With EAM (force field), we obtain for CuAlTi2 [P4/mmm] (remark: doubtful: it relaxed to a cell whose proportions differ from the given one's by over 8%) a Hill-averaged shear modulus GH of 36.79 GPa, a VRH-averaged elastic modulus E of 98.61 GPa, an elastic constant C11 of 135.1 GPa, an elastic constant C12 of 90.16 GPa, an elastic constant C13 of 90.29 GPa and an elastic constant C33 of 117.0 GPa.

Calculations on AuCs2F [R-3m] with SCAN yield a CBM effective mass of 0.45 m0.

With DFT (r2SCAN), we obtain for BaLi2SiO4 [I-42m] an atomic volume of 12 A^3/atom. In experiments on BaLi2SiO4 (P63cm), the volume is 12.55 Å³/atom (298 K, diffraction).

With DFT (r2SCAN), we obtain for ErPdSn [P-62m] a magnetization M of 1.0 Bohr magnetons per atom.